PBE gives HgPb₂SnTe₄ (P4mm, no. 99) (remark: doubtful) a density of states within about 0.4 eV of the Fermi level of 0.245 states/eV per atom. PBE predicts that CSi₃Y₅ (P6₃/mcm, no. 193) (uniaxially strained by +3.6% along [11̄00], zero transverse strain) has a mean distance to the nearest neighbour of 2.785 Å, a shortest distance from Si to its first shell of neighbours of 3.004 Å and a longest distance from Si to its first shell of neighbours of 3.238 Å. PBE predicts that HfAgGa2 (P4/mmm) has a volume of 17.6 Å³/atom. PBE gives C1b MnNiSb (at p = 5 GPa) a net moment of 1.33 μB/atom. Experiment gives MnNiSb (C1b, F-43m) at ambient pressure a saturation moment per atom of 1.28 μB. PBEsol predicts that Cu₂GaO₄Sc (P3̄m1, no. 164) has a lowest optical phonon at the zone centre (negative if imaginary) of 42.94 cm⁻¹. LDA predicts that Bi₂SeTe₂ (R3m, no. 160) (remark: doubtful: it includes the strain energy of another functional's geometry) has an energy of formation of -0.25 eV/atom. When Bi2SeTe2 (R-3m) is measured, the formation enthalpy is -102 kJ/mol, or -0.211 eV per atom (at 298 K, by electromotive force measurements). rSCAN predicts that Li₃PS₂Se₂ (Fmm2, no. 42) (-4.5% [001] uniaxial strain) has a hole mass (harmonic mean over directions) of 1.111 m_e. PBE predicts that a sheet of HAlO2 (+2.4% uniaxial strain in its plane, at right angles to a shortest lattice vector, other dimensions held) (remark: doubtful: the differences between the cells may be largely numerical noise or rounding) has a mean electron mass of 0.67 m_e. r2SCAN predicts that Hf3Ni2Si3 (Cmcm) (+1% biaxial strain in the (001) plane) has a density of states within about 0.4 eV of the Fermi level of 0.438 states/eV per atom. r2SCAN+rVV10 predicts that CPbSiSn (P3m1, no. 156) (at p = 1.5 GPa) has a density of states within about 0.4 eV of the Fermi level of 0.316 states/eV per atom. PBEsol gives Al₆GaN₈Sc (C2/m, no. 12) a shortest distance from Ga to its first shell of neighbours of 1.992 Å and a longest distance from Ga to its first shell of neighbours of 2.128 Å. PBE predicts that BiO₆ScSr₂ (P4/mmm, no. 123) has an energy of formation of -2.34 eV/atom. SevenNet-0 (machine-learned potential) predicts that AlBiO₆Sc₂ (R3, no. 146) has a volume of 12.1 Å³/atom. LDA predicts that LaBiAl2O6 (R32) has a computed smallest direct gap of 2.559 eV. SevenNet-0 (machine-learned potential) gives RuCoAl2 (Fm-3m) (remark: without LO-TO splitting) a top optical phonon of 309 cm-1. PBE gives NbMo3N4 (C2/m) (remark: doubtful: it includes the strain energy of another functional's geometry) an energy of formation of -0.55 eV/atom. PET-OMat-S (machine-learned potential) gives Hg₃S₂Se (Imm2, no. 44) (remark: without LO-TO splitting) a top optical phonon of 251 cm-1. GFN1-xTB (tight binding) predicts that Bi₄Pb₇Se₁₃ (C2/m, no. 12) (-1% [100] uniaxial strain) has a volume of 26.0 Å³/atom. As measured, unstrained Bi4Pb7Se13 (C2/m) has a volume of 28.43 Å³/atom (100 K, diffraction). optB88-vdW gives Ge₃O₈Sn (P2, no. 3) (+1% [001] uniaxial strain) (remark: doubtful) a hole mass (harmonic mean over directions) of 0.619 m_e. MACE-MPA-0 (machine-learned potential) gives B₂Be₂TaV (P6̄m2, no. 187) an energy of formation of -0.58 eV/atom. PBE gives a 2D sheet of zirconium disulfide (ZrS₂) an electron affinity of 5.26 eV. PBE+D3(BJ) gives tantalum nickel sulfide (Ta₂NiS₅) (Cmcm, no. 63) (under biaxial strain of -0.5% in the (010) plane) a lattice constant a of 3.348 Å, a lattice constant b of 12.03 Å, a lattice constant c of 14.94 Å, a density of 6.413 g/cm³, a mean distance to the nearest neighbour of 2.336 Å and a shortest distance from S to its first shell of neighbours of 2.207 Å. Experiment gives Ta2NiS5 (orthorhombic, Cmcm) a = 3.415, b = 12.146, c = 15.097 Å (earlier experimental structure determination, on the paper's own axes). LDA gives Al₃InN₄ (P3m1, no. 156) a computed smallest direct gap of 1.386 eV. PBEsol gives NaS₃SeTeY₃ (P6̄, no. 174) an energy of formation of -1.33 eV/atom.